According to PET-MAD-S 1.6 (machine-learned potential), orthorhombic O6Si2Zr (C222, #21) has an atomic volume of 17.0 Å3/atom.

At the PBEsol level, rhombohedral dialuminum trisulfide (R-3c, #167) (under biaxial strain of -1.5% in the (0001) plane) shows an atomic volume of 16.8 Å3/atom.

At the rev-vdW-DF2 level, Sb2TiAlO6 (Pmm2) shows an atomic volume of 12.4 Å3/atom.

At the PBEsol level, tetragonal HfO8Si2Zr (I-4m2, #119) shows an atomic volume of 10.8 Å3/atom.

According to PBE, rhombohedral AlGa2In2P5 (R3m, #160) (at 1.5 GPa) has an atomic volume of 22.6 Å3/atom.

According to PBEsol, orthorhombic AlCuNbRu (Pmmm, #47) (under biaxial strain of +2.4% in the (001) plane) has an atomic volume of 14.7 Å3/atom.

At the r2SCAN level, rhombohedral FeO3V (R3c, #161) (under biaxial strain of -3% in the (0001) plane) shows an atomic volume of 9.7 Å3/atom.

According to GFN1-xTB (tight binding), orthorhombic Ge4Si3Sn (Amm2, #38) (under biaxial strain of +1.2% in the (001) plane) has an atomic volume of 24.4 Å3/atom.

At the LDA level, hexagonal AlLa2O6Sc (P-6m2, #187) shows an atomic volume of 13.8 Å3/atom.

At the PBE level, rhombohedral SiSn (R-3m, #166) shows an atomic volume of 27.8 Å3/atom.

According to PBEsol, rhombohedral CoNiO2 (R-3m, #166) has an atomic volume of 9.2 Å3/atom.

According to SevenNet-0 (machine-learned potential), In2GeSiO7 (Cm) (+0.8% biaxial strain in the (100) plane) has an atomic volume of 13.0 Å3/atom.

At the PET-OMat-S+D3(BJ) (machine-learned potential) level, tetragonal Al2InSb3 (I-4m2, #119) shows an atomic volume of 30.9 Å3/atom.

According to PBEsol, trigonal MgTe2Zn (P3m1, #156) has an atomic volume of 30.6 Å3/atom.

According to r2SCAN, tetragonal K3O8Ta (I-42m, #121) (under biaxial strain of +1.6% in the (001) plane) has an atomic volume of 15.4 Å3/atom.

At the PBE+rVV10L level, WO3 (Pm-3m) shows an atomic volume of 14.0 Å3/atom. Measurements on WO3 (P21/c) find a volume of 13.24 Å³/atom (diffraction).

According to PBEsol, tetragonal lithium zinc thiophosphate (I-4, #82) has an atomic volume of 20.8 Å3/atom. Measurements on it find a volume of 20.96 Å³/atom (diffraction).

According to r2SCAN, orthorhombic GeSi3 (Pmm2, #25) has an atomic volume of 20.7 Å3/atom.

At the PBEsol level, NaLi3H8N4 (I-4) shows an atomic volume of 8.8 Å3/atom.

At the SevenNet-l3i5 (machine-learned potential) level, rhombohedral GeO6Sb2 (R3, #146) shows an atomic volume of 13.9 Å3/atom.

According to PBEsol, Ta5Nb (P2/m) has an atomic volume of 17.6 Å3/atom.

According to r2SCAN, tetragonal InPS4 (I-4, #82) (under biaxial strain of +1.5% in the (100) plane) has an atomic volume of 25.5 Å3/atom. Measurements on unstrained InPS4 (I-4) find a volume of 23.87 Å³/atom (diffraction).

At the MACE-MPA-0 (machine-learned potential) level, β-Sn3N4 (P63/m) shows an atomic volume of 17.1 Å3/atom.

At the MACE-MPA-0+D3(BJ) (machine-learned potential) level, rhombohedral BiSbSe3 (R3m, #160) shows an atomic volume of 27.3 Å3/atom.